ordered HfSTe$_{0.75}$Se$_{0.25}$, atomically thin sheet by HSE => electron affinity 4.9 eV
BiSbI$_{6}$ (space group P312), atomically thin sheet, 1 layer by r2SCAN+D3(BJ) => electron affinity 3.9 eV
ordered PtS$_{0.25}$Se$_{1.75}$ (space group Pm), atomically thin sheet, 2 layers by rev-vdW-DF2 (remark: doubtful) => electron affinity 5.0 eV
CrSBr (space group Pmmn), atomically thin sheet, 1 layer by DFT-LDA => electron affinity 5.7 eV
(110)-oriented xenotime YPO$_{4}$ surface (space group I4$_{1}$/amd), 4.9 Å film by DFT-LDA => electron affinity 3.2 eV
ordered GaTe$_{0.5}$Se$_{0.5}$ (space group P6$_{3}$mc), atomically thin sheet, 3 layers by SCAN (remark: doubtful) => electron affinity 4.8 eV
(010)-oriented In$_{2}$GaAl$_{3}$P$_{3}$As$_{3}$ surface (space group Cm), 6.1 Å film by HSE => electron affinity 4.5 eV
zinc-blende CdS (space group F-43m), (110) surface, 12.4 Å film by GGA-PBEsol => electron affinity 4.5 eV [measured: CdS (P63mc): electron affinity = 4.8 eV (single crystal, photoemission)]
corundum (Al$_{2}$O$_{3}$), (0001) face, 4.3 Å film by HSE06@PBE => electron affinity 1.8 eV [measured: Al2O3 (amorphous): electron affinity = 3 eV]
(110)-oriented Pb$_{2}$MgSeTe$_{2}$ surface (space group I4mm), 12.6 Å film by GGA-PBEsol => electron affinity 4.0 eV
LiOH (space group P4/nmm), atomically thin sheet, 2 layers by r2SCAN+D4 => electron affinity 0.6 eV
ordered W$_{0.5}$Mo$_{0.5}$Te$_{2}$ (space group Cm), atomically thin sheet, 1 layer by vdW-DF-cx => electron affinity 3.7 eV